Task: estimate the HSE06 result for Au4Mg3 [No. 71].
Answer: heat of formation -0.53 eV per atom

Q: What does PBEsol give for Fe2Mn7 [No. 189]?
A: The heat of formation is 0.00 eV per atom.

Q: What does BEEF-vdW give for Hf3Co2Ir2Si5 [Pmm2]?
A: The heat of formation is -0.60 eV per atom.

Q: What does PBEsol give for Sr3NiBi2O9 [No. 164]?
A: The heat of formation is -1.74 eV per atom.

Q: What does SCAN+rVV10 give for Cd4HgS3Te2 [No. 8] (remark: doubtful: it includes the strain energy of another functional's geometry)?
A: The heat of formation is -0.54 eV per atom.

Q: What does RPA@r2SCAN give for cubic CaVO3?
A: The heat of formation is -2.86 eV per atom.

Task: estimate the rMS-RPBEl result for PtPd2Al [No. 123].
Answer: heat of formation -0.70 eV per atom

Q: What does SevenNet-0 (machine-learned potential) give for FeCuSi [Cmcm]?
A: The heat of formation is -0.10 eV per atom.

Q: What does r2SCAN+SOC give for AuBe5-type LuCu5?
A: The heat of formation is -0.19 eV per atom.
As measured, it has a formation enthalpy of -113 kJ/mol (give or take 0.02, by direct synthesis calorimetry).

Task: estimate the r2SCAN result for MnSn6 [Cmcm].
Answer: heat of formation 0.22 eV per atom

Q: What does r2SCAN give for SrCaTiO4 [No. 63]?
A: The heat of formation is -3.37 eV per atom.

Task: estimate the PBEsol result for InAl2Ga2Sb5 [No. 8] (Cm order).
Answer: heat of formation -0.10 eV per atom

Task: estimate the r2SCAN result for RaIrPtSe6 [No. 149].
Answer: heat of formation -0.55 eV per atom

Q: What does BEEF-vdW give for BaRhBiO6 [No. 163] (remark: doubtful: it includes the strain energy of another functional's geometry)?
A: The heat of formation is -1.32 eV per atom.

Q: What does rev-vdW-DF2 give for Ta4ZrTe10 [R3m] (remark: doubtful: it includes the strain energy of another functional's geometry)?
A: The heat of formation is -0.37 eV per atom.

Task: estimate the GAM result for Zr3ScPt4Pd8 [No. 139].
Answer: heat of formation -0.79 eV per atom

Task: estimate the r2SCAN result for In3Ga2P2As3 [Cm].
Answer: heat of formation -0.40 eV per atom

Task: estimate the WC result for Ca3SiO [No. 74] (remark: doubtful: it includes the strain energy of another functional's geometry).
Answer: heat of formation -1.55 eV per atom

Q: What does LDA give for Mn2IrRh2PtAl2 [P-4m2] (remark: doubtful: it includes the strain energy of another functional's geometry)?
A: The heat of formation is -0.58 eV per atom.

Q: What does PBEsol give for MgTcF6 [No. 148]?
A: The heat of formation is -2.53 eV per atom.

Q: What does HSE06 give for Au3AsS4 [No. 31] (remark: doubtful: it relaxed to a cell whose proportions differ from the given one's by over 8%)?
A: The heat of formation is 0.04 eV per atom.

Task: estimate the rSCAN result for TaCr4Al3 [No. 123] (remark: doubtful: it includes the strain energy of another functional's geometry).
Answer: heat of formation -0.10 eV per atom

Task: estimate the HSE06 result for In2CuMnS4 [No. 38] (remark: doubtful: it includes the strain energy of another functional's geometry).
Answer: heat of formation -0.58 eV per atom

Task: estimate the r2SCAN result for Ti2Sb [No. 62].
Answer: heat of formation -0.53 eV per atom